Compound	Space group	System	experimental value	Method	Remark	Result
CdSnSe2	P-6m2	on the lattice of CdSnS2	-	r²SCAN+rVV10	-	mean distance to the nearest neighbour 2.641 Å; mean distance from the Se site to its first shell of neighbours 2.659 Å
AlInO3	Cm	-	-	MACE-MPA-0 (machine-learned potential)	-	shear modulus (Hill average) 39.18 GPa; Young's modulus (Hill average) 102.5 GPa; Poisson's ratio (Hill average) 0.308; longitudinal speed of sound in a polycrystal 5.138 km/s; transverse speed of sound in a polycrystal 2.707 km/s; elastic Debye temperature 395.9 K
Ta4ZrC5	R-3m	P = 10 GPa	-	PBE	-	volume 11 Å³/atom
Ag2I3	R-3c	-	-	r2SCAN	-	density of states within about 0.2 eV of the Fermi level 1.080 states/eV per atom
Ni2Pt3CoFe2	Pmm2	-	-	PBE	-	lattice constant a 3.702 Å; lattice constant b 3.781 Å; lattice constant c 7.499 Å; density 13.82 g/cm³; mean distance to the nearest neighbour 2.597 Å; shortest distance from Fe to its first shell of neighbours 2.579 Å
diamond-cubic Ge	Fd-3m	-	-	HSE06	-	calculated band gap 0.3 eV
NaCl-type RbH	-	-	volume 27.35 Å³/atom (298 K, diffraction)	PBE	-	volume 28 Å³/atom
Cu2NbTi	Pmm2	P = 4 GPa	-	r2SCAN	-	density of states within about 0.2 eV of the Fermi level 0.661 states/eV per atom; mean Fermi velocity 4.052 10⁵ m/s
LiPSe2	Cc	+2.4% biaxial strain in the (100) plane	-	HSE06@PBE	-	calculated band gap 1.8 eV
ZrN	F-43m	on the lattice of NbN	-	SevenNet-0 (machine-learned potential)	without LO-TO splitting	highest zone-center phonon 445 cm-1
VOBr	-	sheet, +0.75% biaxial strain in its plane	-	BLYP	-	work function 4.9 eV
ZrHf2SiO8	Amm2	at the lattice parameters of Hf2ZrTiO8	-	PBEsol	-	mean distance to the nearest neighbour 1.939 Å; mean distance from the Si site to its 4 nearest neighbours 1.850 Å
PbHfSrBaO6	F-43m	-	-	PBEsol	doubtful	hole mass (harmonic mean over directions) 1.185 m_e
β1-ZnNi	-	(001) biaxial strain, ε = +1%	-	PBE	-	lowest optical phonon at the zone centre (negative if imaginary) 208.9 cm⁻¹
HfZrS3Se	P3m1	+1% uniaxial strain along [0001]	-	PBE+D3(BJ)	-	lowest optical phonon at the zone centre (negative if imaginary) 25.76 cm⁻¹
CrSb	P63/mmc	at the lattice parameters of TiSb	-	PBE	-	lowest optical phonon at the zone centre (negative if imaginary) 112.2 cm⁻¹
MnCuRbS2	I-4m2	(001) biaxial strain, ε = -4.5%	-	CHGNet 0.3.0 (machine-learned potential)	-	energy relative to the unstrained cell 7.211 meV/atom; mean in-plane stress, positive in tension -1.189 GPa
GeBiGa3Te7	P3m1	-	-	rVV10	-	lowest optical phonon at the zone centre (negative if imaginary) -63.95 cm⁻¹
ordered ScTa0.5Nb0.5O4	P2	uniaxial [100] strain of +2.4%	-	TPSS	-	electron effective mass 1.98 m_e
B3 ZnO	-	(111) biaxial strain, ε = +1%	unstrained ZnO (zinc blende, F-43m): band gap 3.27 eV	HSE06@PBE	-	calculated band gap 2.3 eV
SnCdO2	P4/nmm	-	-	revPBE+D3	-	calculated smallest direct gap 1.479 eV
ZnSr2N2	I4/mmm	+2% biaxial strain parallel to (100), zero out-of-plane strain	-	PBEsol	doubtful	static dielectric constant 19
AlY3Sc2N6	P2/m	-	-	SevenNet-l3i5 (machine-learned potential)	-	lowest optical phonon at the zone centre (negative if imaginary) 48.03 cm⁻¹
ordered Mg0.25Cd0.375Zn0.375O	P3m1	uniaxial [0001] strain of -1.2%	-	PBEsol	-	lattice constant a 3.371 Å; lattice constant c 21.78 Å; density 5.502 g/cm³; mean distance to the nearest neighbour 2.001 Å; shortest distance from Zn to its first shell of neighbours 1.946 Å; longest distance from Zn to its first shell of neighbours 2.021 Å
CuInAsCl	R3m	on the lattice of CuGaAsCl	-	r²SCAN+D3(BJ)	-	mean Fermi velocity 4.224 10⁵ m/s
hexagonal WSi2	P6222	(0001) biaxial strain, ε = +1.6%	unstrained WSi2 (I4/mmm): volume 13.48 Å³/atom (diffraction)	PBE	-	volume 14 Å³/atom
β-Si3N4	-	uniaxial [1-100] strain of -3%	-	CHGNet 0.3.0 (machine-learned potential)	-	energy relative to the unstrained cell 6.676 meV/atom; uniaxial stress, positive in tension -6.579 GPa
SnPbSSe	R3m	(0001) biaxial strain, ε = +1%	-	PBEsol	-	strain normal to the (0001) plane -1.089 %
ordered Ba0.5Sr0.5ZrO3	Pmm2	-	-	PBEsol	-	lattice constant a 4.156 Å; lattice constant b 8.305 Å; lattice constant c 4.171 Å; density 5.806 g/cm³; mean distance to the nearest neighbour 2.212 Å; shortest distance from Sr to its first shell of neighbours 2.732 Å
CuAgIr	P3m1	-	-	PBEsol	-	volume 14 Å³/atom
ordered Sr0.5Ca0.5TiO3	I-42m	shear strain of +4.5% between the [100] and [001] directions	-	PBEsol	-	energy relative to the unstrained cell 5.870 meV/atom; shear stress 4.569 GPa
SnSe	-	isolated sheet	-	HSE06	-	ionization potential 4.4 eV